According to HSE, Ge2 Ni1 Ta1 (space group P4/mmm, no. 123) has a volume of 14 Å3/atom.
According to r²SCAN, Ca2 Hf1 N4 V1 (space group P2/m, no. 10) (remark: doubtful: a missing or small moment may come from starting with too little spin, or none) has a formation energy per atom of -1.4 eV per atom.
At the HISS level, Al3 As1 B1 P1 Sb2 (space group Amm2, no. 38) shows a calculated bandgap energy of 0.4 eV.
According to HSE06+D3(BJ), Ge4S7Te (space group Pm) (on the lattice of Hf4S7Te) has an average DOS within approximately ±0.4 eV of the Fermi level of 0.118 states/eV per atom.
At the HSE level, Ag2 Ba2 S5 Se1 Y2 (space group Cm, no. 8) shows a calculated bandgap energy of 2.0 eV.
At the r²SCAN level, Ga1 Sc2 Zr1 (space group P4/mmm, no. 123) shows a ρ0λ along c of 24.93 10⁻¹⁶ Ω m².
At the PET-OMAD-S (machine-learned potential) level, MgZn2Se3 (space group P-4m2) (remark: without LO-TO splitting) shows a highest Γ-point phonon frequency of 336 1/cm.
At the r²SCAN level, HfAgGa (space group P-6m2) shows a density of 11.06 g/cc, a mean nearest-neighbor separation of 2.722 Å, a lattice parameter along the a axis of 4.468 Å, a c lattice constant of 3.092 Å and an average nearest-neighbor distance at the 3-coordinate Ga site of 2.580 Å.
According to mBEEF, TiTa2Mo5 (space group I4/mmm) has a formation energy per atom of -0.1 eV per atom.
At the GGA-PBEsol level, Cd2 S4 Se1 Zn3 (space group I4̄m2, no. 119) (on the lattice of Mg2Zn3S4Se) shows a static εr of 9.
At the GGA-PBEsol level, BaAu3Si (space group I4mm) shows a formation energy per atom of -0.6 eV per atom.
At the HSE level, C1 N1 (space group Pnnm, no. 58) (+0.5% uniaxial strain along [010]) shows a calculated bandgap energy of 5.4 eV.
According to r²SCAN, K3 Sc3 Se1 Te5 (space group Cm, no. 8) has a hole effective mass mh* harmonically averaged over directions of 0.337 m0, a highest phonon frequency at q = 0 for the cell used in the calculation of 245.8 1/cm and an energy of mixing ΔE_mix (reference states: KScSe₂ and KScTe₂, both in space group R3̄m) of 9.343 meV per atom.
According to PET-OMAD-S (machine-learned potential), Al3 As1 Ga1 N3 (space group P3m1, no. 156) (-0.8% biaxial strain in the (0001) plane) (remark: without LO-TO splitting) has a highest Γ-point phonon frequency of 698 1/cm.
At the PBEsol on HSE06 bands + SOC level, wurtzite CdS (space group P6₃mc, no. 186) shows a mean mobility of electrons over crystal directions at room temperature of 385.4 cm²/(V s), an in-plane (basal) electron mobility at room temperature of 389.1 cm²/(V s), an electron mobility parallel to c at room temperature of 378.0 cm²/(V s), a mean μe in the strained plane at room temperature of 383.5 cm²/(V s), a μe at room temperature (⊥ strained plane) of 389.1 cm²/(V s) and a μh (300 K, directional average) of 23.88 cm²/(V s). When it is measured, the electron mobility is 340 cm²/(V s) (wurtzite), the electron mobility is 265 cm²/(V s) (in the basal plane, 295 K, drift mobility, time of flight), the electron mobility is 0.03 m²/(V s) (300 K, drift mobility, intrinsic) and the hole mobility is 0.005 m²/(V s) (300 K, pure).
At the r²SCAN level, O4 W1 Zn1 (space group I4₁/a, no. 88) shows a static εr of 20. Experimentally, O4 W1 Zn1 (P2/c) has a static permittivity of 15 (microwave permittivity).
According to M06, gamma-Si₃N₄ (space group Fd3̄m, no. 227) (+1.6% uniaxial strain along [001]) has a calculated bandgap energy of 5.6 eV. In the lab, unstrained Si3N4 (c (cubic), Fd-3m) shows a band gap of 4.8 eV.
At the SG4 level, B3 In2 N5 (space group I4̄m2, no. 119) (at 2 GPa) (remark: doubtful) shows an average ε∞ of 8.647 and a long-wavelength refractive index n∞ averaged over polarisation directions of 2.941.
According to MACE-MPA-0 (machine-learned potential), As6 B2 Ga1 In3 (space group P3m1, no. 156) has a single-crystal elastic constant C44 of 21.36 GPa, a Poisson's ratio (Voigt–Reuss–Hill average) of 0.332, a HV (empirical estimate) of 3.725 GPa, a speed of sound (longitudinal, polycrystalline) of 4.317 km/s, a speed of sound (shear waves, polycrystal) of 2.165 km/s and a Debye temperature derived from elastic moduli of 253.2 K.
At the Hartree-Fock level, LiTaOsSi (space group F-43m) shows a calculated bandgap energy of 6.5 eV.
According to PBEsol0, Ba4RhAsBrCl (space group P2/m) (-1% uniaxial strain along [010]) has a calculated direct band gap of 2.057 eV.
At the TASK level, Bi1 Cd2 P3 Si2 (space group C2, no. 5) shows a hole effective mass mh* harmonically averaged over directions of 0.210 m0.
At the HSE level, Hg1 Pb2 S5 Sn2 (space group Cm, no. 8) (+1.5% biaxial strain in the (010) plane, other dimensions held) shows a mean nearest-neighbor separation of 2.650 Å, a minimum first-shell coordination distance d_min of S of 2.364 Å and a first-shell S bond distance (max.) of 3.281 Å.
At the GGA-PBEsol level, Ca2 Mg1 O4 Sr1 (space group Cmmm, no. 65) shows a hole effective mass mh* harmonically averaged over directions of 0.847 m0, a Hill-averaged shear modulus GH of 69.79 GPa, a Hill-averaged Young's modulus of 173.9 GPa, a highest phonon frequency at q = 0 for the cell used in the calculation of 484.1 1/cm, a Poisson's ratio (Voigt–Reuss–Hill average) of 0.246 and a speed of sound (longitudinal, polycrystalline) of 7.188 km/s.
According to LDA, Ni4 Sc1 Sr2 Y1 Zn2 (space group C222, no. 21) (on the lattice of Sr2YScPt4Zn2) has a calculated bandgap energy of 0.0 eV.
At the GGA-PBEsol level, C1 Ga2 Ru2 Y1 (space group P4/mmm, no. 123) shows a volume of 15 Å3/atom.
At the r²SCAN level, O12 Pb2 Y5 (space group C2/m, no. 12) (on the lattice of Y5Ge2O12) (remark: without LO-TO splitting) shows a highest Γ-point phonon frequency of 740 1/cm.
According to HSE, Re1 Ta2 V3 (space group R3̄m, no. 166) has a K0 of 254 GPa.
At the TM level, SrAgSb (space group P-6m2) shows a formation energy per atom of -0.7 eV per atom.
At the optB86b-vdW level, Mg1 Rh1 Sc2 (space group P4mm, no. 99) (at 6 GPa) shows an average DOS within approximately ±0.2 eV of the Fermi level of 1.295 states/eV per atom, a ⟨vF⟩ of 1.912 10⁵ m/s and a max. atomic spin moment ms of 0.000 μB.
According to HSE06@PBE, Mg2GeO4 (space group Fd-3m) has a calculated bandgap energy of 5.1 eV. Experiment gives Mg2GeO4 (spinel, Fd-3m) an optical gap of 5.1 eV (film, spectroscopic ellipsometry).
At the r²SCAN level, CaMg3O4 (space group Cmmm) shows a volume of 10 Å3/atom.